Computed values

chalcopyrite zinc silicon arsenide / mBJ (remark: doubtful) / electron effective mass: 0.34 electron masses
zinc blende indium phosphide (No. 216) / r2SCAN meta-GGA / bulk modulus: 62 GPa; vs measured: bulk modulus = 71.1 GPa (zincblende, single crystal, 300 K, from measured elastic constants, ultrasonic wave velocities)
Ba$_{2}$ScTaO$_{6}$ (No. 123) / DFT (PBE) (remark: without LO-TO splitting) / highest zone-center phonon: 722 cm⁻¹
10H-ZnS (P63mc), at 1.5 GPa / Stillinger-Weber (force field) / volume: 19.4 Å³ per atom; vs measured: ZnS (10-layer polytype, P63mc) at ambient pressure: volume = 19.76 Å³/atom (diffraction)